DFT results

r2SCAN meta-GGA gives Ru3CuAl2 in P3m1 (on the lattice of Ag3CuAl2) a computed band gap of 0.0 eV.

HSE06 hybrid DFT gives tetragonal TiZn2Al in P4/mmm, No. 123 a density of states within about 0.2 eV of the Fermi energy of 0.300 states/eV per atom, a Fermi velocity averaged over the Fermi surface of 6.504 10⁵ m/s, a G_VRH of 77.31 GPa, an E_Hill of 187.7 GPa, an elastic constant C11 of 196.4 GPa and an elastic constant C12 of 70.90 GPa.

DFT (PBEsol) predicts that B19′ NiTi (+2% uniaxial deformation along [100], cell otherwise fixed) has a computed band gap of 0.0 eV. In experiments on unstrained NiTi (martensite, P21/m), the band gap is 0 eV (metallic, no gap).

r2SCAN meta-GGA predicts that rhombohedral Mg3ZnSe4 in R-3m, No. 166 has a unit-cell parameter a of 3.840 angstrom, a c of 37.60 angstrom, a mass density of 4.712 g/cm^3, a nearest-neighbor distance averaged over all atoms of 2.706 angstrom, a d_min(Se–first shell) of 2.678 angstrom and a longest Se bond length in the first coordination shell of 2.736 angstrom.

HSE06 hybrid DFT predicts that Ag2ZnPbO4 in I-4 (remark: doubtful) has a directionally averaged hole effective mass (harmonic mean) of 0.400 mₑ.

DD-RSH-CAM gives tetragonal HfO2 in P42/nmc, No. 137 (uniaxial strain ∥ [001]: +3%) a computed minimum direct band gap of 7.442 eV. In the lab, unstrained HfO2 (phase not stated) shows a smallest direct gap of 5.9 eV.

r2SCAN meta-GGA predicts that monoclinic ZnMg3SeTe2S in Pm, No. 6 has a mass density of 3.786 g/cm^3, a nearest-neighbor distance averaged over all atoms of 2.524 angstrom, a unit-cell parameter a of 5.969 angstrom, a cell length b of 4.272 angstrom, a c of 8.677 angstrom and a cell angle beta (conventional cell) of 90.29 degrees.

r2SCAN meta-GGA gives rhombohedral BeCd3STe3 in R3m, No. 160 a mass density of 5.366 g/cm^3, a nearest-neighbor distance averaged over all atoms of 2.585 angstrom, a unit-cell parameter a of 4.345 angstrom, a c of 43.23 angstrom and an average of the 4 shortest interatomic distances from the Be site of 2.562 angstrom.

DFT (PBEsol) predicts that orthorhombic Ba2MgSe3 in Immm, No. 71 has a cell volume per atom of 30 Å^3/atom.

PET-OMat-S (machine-learned potential) predicts that CoNi7 in Fm-3m (on the lattice of CoIr7) has a lowest optical phonon frequency at Γ (imaginary shown as negative) of 72.75 1/cm.

DFT-LDA predicts that trigonal HfSn3S3Se5 in P3m1, No. 156 (uniaxial strain ∥ [11-20]: +0.5%) has an E_strain of 0.185 meV atom⁻¹ and a uniaxial stress (tension positive) of 0.538 GPa.

HSE06 hybrid DFT gives tetragonal Hf2NbAs in P4/mmm, No. 123 a cell volume per atom of 19 Å^3/atom.

DFT (PBEsol) predicts that rhombohedral Ca2LaTaO6 in R-3, No. 148 has a directionally averaged hole effective mass (harmonic mean) of 2.751 mₑ, a G_VRH of 63.00 GPa, an E_Hill of 163.2 GPa, an elastic constant C11 of 246.6 GPa and an elastic constant C12 of 114.3 GPa.

DFT-LDA gives Sc3Ir2Zn in P4/mmm (remark: doubtful) a density of states within about 0.2 eV of the Fermi energy of 0.357 states/eV per atom.

DFT (PBEsol) gives orthorhombic V4C3 in Cmmm, No. 65 a formation energy from the elements of -0.6 eV/atom.

rev-vdW-DF2 predicts that tetragonal Zr5Co4Cu in P4/mmm, No. 123 (remark: doubtful: it includes the strain energy of another functional's geometry) has a formation energy from the elements of -0.3 eV/atom.

rSCAN gives cubic VIrSi in F-43m, No. 216 a cell volume per atom of 16 Å^3/atom.

MS0 gives monoclinic CdPb2I6 in C2/m, No. 12 (remark: doubtful: it includes the strain energy of another functional's geometry) a formation energy from the elements of -0.7 eV/atom.

HSE06 hybrid DFT predicts that rock-salt SrS in Fm-3m (+1.6% uniaxial strain along [111]) has a computed band gap of 3.5 eV. In experiments on unstrained SrS (Fm-3m), the band gap is 4.1 eV.

DFT (PBEsol) gives rhombohedral La2OCl in R-3m, No. 166 a cell volume per atom of 20 Å^3/atom.

MACE-MPA-0 (machine-learned potential) gives K2YO6I in Fm-3m (remark: without LO-TO splitting) a maximum zone-center phonon frequency (no LO-TO splitting) of 705 1/cm.

HISS+SOC gives hexagonal YCuSn in P63mc, No. 186 (in the YAuSn lattice) a density of states within about 0.2 eV of the Fermi energy of 0.103 states/eV per atom.

r2SCAN meta-GGA gives monoclinic FrCsIn2S4 in C2, No. 5 a mean separation ⟨d⟩ between cesium and its 6 closest neighbors of 3.755 angstrom.

HSE06 hybrid DFT predicts that ilmenite-type MgGeO3 in R-3 (-3% biaxial strain in the (10-10) plane) has a lowest optical phonon frequency at Γ (imaginary shown as negative) of 213.9 1/cm.